[DFT-PBE] VNbO₅ (Cm), under an applied pressure of 8 GPa: average volume per atom = 12.8 Å3/atom
[DFT-PBEsol] In3GaP4 (P3m1), +2% uniaxial strain along [1-100]: average volume per atom = 24.2 Å3/atom
[Stillinger-Weber (force field)] ordered Hg₀.₅Cd₀.₅Se₀.₂₅S₀.₂₅Te₀.₅ (Pmm2): average volume per atom = 29.9 Å3/atom
[DFT (LDA)] B1 NaF: average volume per atom = 11.5 Å3/atom [lab value: volume 12.49 Å³/atom (341 K, diffraction)]
[PET-OMAD-S (machine-learned potential)] ScGa3Al2N6 (Cm), +0.75% uniaxial strain along [100]: average volume per atom = 11.5 Å3/atom
[DFT-PBE] ordered Mg₀.₅Zn₀.₅O (P3m1): average volume per atom = 12.3 Å3/atom
[DFT-PBE] Co3NiSi8 (Cmmm), +2% uniaxial strain along [100]: average volume per atom = 13.0 Å3/atom
[PET-OMat-S (machine-learned potential)] Mo4RuCo (R-3m), at 3 GPa: average volume per atom = 16.2 Å3/atom